| formula | space group | system | method | remark | result | observed |
|---|---|---|---|---|---|---|
| BaCaTi₂O₆ | Pm, monoclinic | - | DFT (LDA) | doubtful: it includes the strain energy of another functional's geometry | E_f -3.49 eV per atom | - |
| ordered GeS₀.₂₅Se₀.₇₅ | Pm, monoclinic | at 2 GPa | hybrid DFT (HSE06) | - | calculated lowest direct band-gap energy E_dir 1.442 eV | - |
| La₂MoSbSe₂ | P-4m2, tetragonal | at 1 GPa | DFT (PBE) | - | unit-cell parameter a 4.048 Å; cell length c 9.598 Å; mass density 6.900 g/cm^3; average nearest-neighbor distance 2.944 Å; shortest Sb–neighbor distance in the first coordination shell 2.862 Å; largest Sb–ligand distance in the first coordination shell 2.862 Å | - |
| KMnO₂ | I-4, tetragonal | on the lattice of KCoO2 | DFT (LDA) | - | largest local spin magnetic moment μ_spin 3.268 Bohr magnetons | - |
| RuCo₂NiSi₈ | Cm, monoclinic | at 8 GPa | DFT (PBEsol) | - | mean density of states in a window of roughly ±0.4 eV centred on EF 0.331 states/eV per atom | - |
| Li2TaNbO6 | C2 | +2% uniaxial strain along [001] | DFT (PBEsol) | doubtful | CBM effective mass 2.78 m₀ | - |
| PbTiO₃ | R3m, rhombohedral | - | rev-vdW-DF2 | - | E − E(Pm-3m) -11.02 meV atom⁻¹ | - |
| ScCu2 | I4/mmm | -0.8% biaxial strain in the (001) plane | DFT (PBE) | - | lowest zone-center optical phonon frequency (negative if imaginary) 156.4 1/cm | - |
| ordered Al₀.₅In₁.₅O₃ | R-3, rhombohedral | R3 order with 12% unlike pairs | DFT (LDA) | - | calculated band gap Eg 1.86 eV | - |
| Ni | Fm-3m | - | DFT (PBEsol) | doubtful | mass density 9.351 g/cm^3; average nearest-neighbor distance 2.452 Å; ⟨dNN⟩ (Ni site, 12-fold coordination) 2.452 Å | density = 8.9 g/cm³ (fibre) |
| GdGaO₃ | Pnma, orthorhombic | - | PBE+U | - | E_f -3.06 eV per atom | - |
| GaTe | P6₃mc, hexagonal | - | MACE-MPA-0+D3(BJ) (machine-learned potential) | - | volume per atom 29.1 Å^3/atom | GaTe (C2/m): volume = 29.94 Å³/atom (diffraction) |